With LDA, we obtain for HfTaTi<sub>2</sub>Si<sub>4</sub> (space group Pmmm, orthorhombic) (pressure: 12 GPa) a calculated energy band gap of 0.00 eV.
With PBE, we obtain for TaMo<sub>6</sub> (space group Fmmm, orthorhombic) (ε_[010] = +2%, uniaxial) (remark: doubtful) an E<sub>strain</sub> of 5.440 meV/atom.
Calculations on Li<sub>7</sub>TaO<sub>6</sub> (space group R3, rhombohedral) (ε_[0001] = +1.5%, uniaxial) with LDA (remark: doubtful) yield an electron effective mass m* of 2.23 m0.
Calculations on GaAl<sub>3</sub>Sb<sub>2</sub>As<sub>2</sub> (space group Amm2, orthorhombic) with r2SCAN+D3(BJ) yield a bulk modulus K of 66 GPa.
With PBE+U, we obtain for BiMn2VO7 (space group Cm) a net spin moment of 0.73 μ_B/atom.
With RPBE, we obtain for Ru3PtNi3Ge4 (space group P3m1) (-2.25% biaxial strain in the (0001) plane, other dimensions held) a density of electronic states g(E) within roughly 0.4 eV on either side of the Fermi level of 0.671 states/eV per atom.
Calculations on Al<sub>2</sub>B<sub>4</sub>N<sub>5</sub>P (space group Cm, monoclinic) with LDA yield a cell volume per atom of 11.5 Å3/atom.
With revTPSS, we obtain for KCrAs<sub>2</sub>O<sub>7</sub> (space group C2, monoclinic) ((001) plane strained biaxially by -4.5%) (remark: doubtful: the cells may differ in a second way, such as a distortion that only some of them made, so their differences needn't come from the stated change) a largest on-site spin moment of 2.732 Bohr magnetons.
Calculations on CoNi2Pd (space group I-4m2) with PET-OMat-S (machine-learned potential) yield an E<sub>f</sub> of 0.04 eV per atom.
Calculations on Te2SeO9 (space group P-3m1) (at 4 GPa) with SCAN (remark: doubtful) yield a density of electronic states g(E) within roughly 0.4 eV on either side of the Fermi level of 0.297 states/eV per atom.
With r²SCAN, we obtain for WMo (space group Cmmm, orthorhombic) ((010) plane strained biaxially by +2%) (remark: doubtful) an E<sub>strain</sub> of 17.70 meV/atom.
Calculations on Ca<sub>2</sub>H<sub>3</sub>NO<sub>6</sub> (space group P-62m, hexagonal) with HSE06@PBE yield a calculated E<sub>g</sub> (direct) of 5.447 eV.
With PBEsol, we obtain for FeGa<sub>2</sub>Se<sub>4</sub> (space group I-42m, tetragonal) a density of electronic states g(E) within roughly 0.4 eV on either side of the Fermi level of 0.358 states/eV per atom and a largest on-site spin moment of 3.057 Bohr magnetons.
Calculations on ordered CdS0.25Se0.25Te0.5 (space group Pm, No. 6) (at 0.5 GPa) with PET-MAD-S 1.6 (machine-learned potential) yield a cell volume per atom of 30.7 Å3/atom.
Calculations on La<sub>2</sub>YAlO<sub>6</sub> (space group C2/m, monoclinic) with LDA yield a cell volume per atom of 12.6 Å3/atom.
Calculations on Hg<sub>2</sub>Zn<sub>2</sub>S<sub>3</sub>Se (space group P3m1, trigonal) with PBE0 yield a calculated E<sub>g</sub> (direct) of 1.156 eV.
Calculations on Fe<sub>3</sub>B<sub>2</sub>O<sub>6</sub> (space group Pnnm, orthorhombic) with PBE+U yield an E<sub>f</sub> of -2.15 eV per atom.
With PBEsol, we obtain for Sb (space group Pm-3m, cubic) a calculated density of 7.028 g/cc, a nearest-neighbor distance averaged over all atoms of 3.064 angstrom, a cell parameter a of 3.064 angstrom and a mean bond length between the Sb site and its 6 nearest neighbours of 3.064 angstrom. Experiment gives it a = 3.16 Å (diffraction). Experiment gives Sb (alpha (grey), rhombohedral, R-3m) a density of 6.68 g/cm³ (298 K).
Calculations on Ag<sub>5</sub>In<sub>3</sub>Sb<sub>4</sub> (space group Pmm2, orthorhombic) with PBEsol yield an E<sub>f</sub> of 0.07 eV per atom.
Calculations on K<sub>2</sub>MnPI (space group Ima2, orthorhombic) ((100) plane strained biaxially by +2%) with PBE (remark: not the ground state) yield a net spin moment of 1.00 μ_B/atom.
Calculations on HfMo2ReS8 (space group P3m1) (-1.5% uniaxial strain along [0001]) with PBE+D3(BJ) yield a mean ε<sub>trans</sub> of 0.074 %.
With r²SCAN, we obtain for ZrSi2-type HfGe<sub>2</sub> a density of electronic states g(E) within roughly 0.2 eV on either side of the Fermi level of 0.263 states/eV per atom.
With LDA, we obtain for 4H-Ge (space group P6<sub>3</sub>/mmc, hexagonal) ((0001) plane strained biaxially by +2.25%) (remark: doubtful) an E<sub>strain</sub> of 11.01 meV/atom.
Calculations on Ge<sub>4</sub>SeTe<sub>3</sub> (space group C2/m, monoclinic) with PET-MAD-S 1.6 (machine-learned potential) (remark: without LO-TO splitting) yield a highest Γ-point phonon frequency of 168 1/cm.
Calculations on Nb2WMo2 (space group C2/m) (+2.4% uniaxial strain along [010], other dimensions held) with PW91 yield a calculated energy band gap of 0.00 eV.
With MACE-MPA-0 (machine-learned potential), we obtain for Ga4Al2NAs5 (space group P3m1) a minimum optical phonon frequency ω<sub>min</sub> at the Γ point (imaginary modes negative) of 35.26 1/cm.
With vdW-DF-cx, we obtain for Cu (space group Fm-3m, cubic) a cell volume per atom of 11.5 Å3/atom. In experiments on it, the volume is 11.79 Å³/atom (293 K, diffraction).
With LDA, we obtain for tetragonal zircon BiVO<sub>4</sub> (ε_[110] = +2.4%, uniaxial) a cell volume per atom of 14.1 Å3/atom. As measured, unstrained BiVO4 (I41/amd) has a volume of 14.63 Å³/atom (diffraction).
Calculations on GaAl<sub>2</sub>BAs<sub>4</sub> (space group Pm, monoclinic) with r²SCAN yield a directionally averaged hole effective mass (harmonic mean) of 0.235 m0.
With HSE06, we obtain for SnS (space group Pnma, orthorhombic) (at the lattice parameters of SnSe) a calculated energy band gap of 1.97 eV. Experiment gives unstrained SnS (Pnma) a band gap of 1.09 eV.
With PBE, we obtain for cubic CoZrF<sub>6</sub> (space group Fm-3m, cubic) (remark: not the ground state) a density of electronic states g(E) within roughly 0.2 eV on either side of the Fermi level of 0.902 states/eV per atom, a DOS spin polarization near E<sub>F</sub> of -100 % and a largest on-site spin moment of 2.716 Bohr magnetons.
With HSE03, we obtain for H<sub>4</sub>MgO<sub>2</sub>Cl<sub>2</sub> (space group C2/m, monoclinic) a calculated E<sub>g</sub> (direct) of 6.702 eV.